Compound, Case, Method, Theoretical band gap Eg [eV], expt.
Föppl-structure LiO, "biaxial ε∥ = -0.75%, (0001) plane", PBE0@PBE, 5.2, "unstrained LiO (P63/mmc): optical gap = 3.0 eV (powder, 295 K, UV/Vis diffuse reflectance)"